Compound  Space group  System  lab value  Method  Remark  Average volume per atom [Å³ per atom]
orthorhombic GaAl2N3  Imm2  under an applied pressure of 10 GPa  -  DFT-PBEsol  -  10
orthorhombic Al3GaSi2O10  Pnn2  -  -  DFT-PBEsol  -  11
tetragonal WMo2Ta  P4/mmm  -  -  DFT-r2SCAN  -  16
rhombohedral Zr5Si  R32  -  -  vdW-DF2  -  23
beta-Si3N4  P63/m  -0.75% uniaxial strain along [11-20]  unstrained Si3N4 (P63/m): volume = 10.39 Å³/atom (150 K, diffraction)  DFT-PBEsol  -  10
tetragonal Cs2BeO2  I4/mmm  -  -  DFT-PBEsol  -  23
chalcopyrite CuGaTe2  I-42d  -  -  optB88-vdW  -  29
half-Heusler ZrPdSn  -  -  volume = 21.05 Å³/atom (diffraction)  PET-OMAD-S (machine-learned potential)  -  21
Hg3SSeTe  Imm2  -  -  Stillinger-Weber (force field)  -  29
AgGaCl4  I-4  -  -  vdW-DF  doubtful: it relaxed to a cell whose proportions differ from the given one's by over 8%  30
rhombohedral BeHg3TeS3  R3m  -  -  PBEsol+D3  -  23
NiTi  P21/m  +2% uniaxial strain along [100]  unstrained NiTi (P21/m): volume = 13.70 Å³/atom (diffraction)  PET-OMAD-S (machine-learned potential)  -  13
Sr2Sc3InO8  Cm  +0.75% biaxial strain in the (100) plane  -  SevenNet-0 (machine-learned potential)  -  13
rhombohedral Ge3Si5  R3m  +0.8% [0001] uniaxial strain  -  optPBE-vdW  -  22
tetragonal Zr2Ti  I4/mmm  -  -  PET-OMAD-S (machine-learned potential)  -  20
orthorhombic CsNaMg2SbAs  Imm2  -  -  optPBE-vdW  -  32